First-principles data

crystal	space group	case	measured	theory	remark	highest Γ-point phonon frequency [cm^-1]
D022 Ni<sub>3</sub>V	-	under uniaxial strain of -0.8% in the [001] direction	-	HSE06 hybrid DFT	without LO-TO splitting	285
rhombohedral ScK<sub>3</sub>Cl<sub>6</sub>	R-3	[0001] axis strained by +2.4%, remaining dimensions unchanged	-	MACE-MPA-0 (machine-learned potential)	without LO-TO splitting	265
hexagonal PdSrSb	P-6m2	[1-100] axis strained by +3%, remaining dimensions unchanged	-	r2SCAN meta-GGA	without LO-TO splitting	175
cubic ZnW<sub>2</sub>Se<sub>4</sub>	Fd-3m	-	-	r2SCAN meta-GGA	without LO-TO splitting	266
monoclinic MoTa<sub>4</sub>Ti	C2/m	under uniaxial strain of +0.75% in the [100] direction	-	PET-OMat-S (machine-learned potential)	without LO-TO splitting	224
fluorite-type PtAl2	Fm-3m	-	-	HSE12s	without LO-TO splitting	297
NiZnAs	P4/nmm	-	-	DFT (PBEsol)	without LO-TO splitting	255
trigonal MgRbTeI	P3m1	-	-	DFT (PBEsol)	without LO-TO splitting	268
tetragonal CuSrTeF	P4/nmm	-	-	r2SCAN meta-GGA	doubtful: two programs disagree under PBEsol; without LO-TO splitting	272
BaLa2SnO6	R3	on the lattice of SrLa2SnO6	-	HSE06 hybrid DFT	without LO-TO splitting	622
monoclinic Ir<sub>3</sub>Ru<sub>2</sub>NiSc<sub>6</sub>	C2/m	under uniaxial strain of +2% in the [010] direction	-	r2SCAN meta-GGA	without LO-TO splitting	286
trigonal Mg<sub>3</sub>CuNi<sub>2</sub>	P-3m1	-	-	HSE06 hybrid DFT	without LO-TO splitting	297
tetragonal SrLiNaSiO<sub>4</sub>	I-4	-	-	r2SCAN+D4	without LO-TO splitting	880
Ba2RhPd	R3m	+2.25% uniaxial strain along [1-100], other dimensions held	-	DFT (PBEsol)	without LO-TO splitting	206
CsCl-type RhIn	Pm-3m	-2% biaxial strain in the (001) plane	-	HSE03	without LO-TO splitting	179
epsilon-FeSi-type nickel monosilicide	-	under uniaxial strain of +1.2% in the [111] direction	NiSi (Pnma): highest zone-centre phonon = 398 cm⁻¹ (film, Raman scattering at room temperature)	DFT (PBEsol)	without LO-TO splitting	382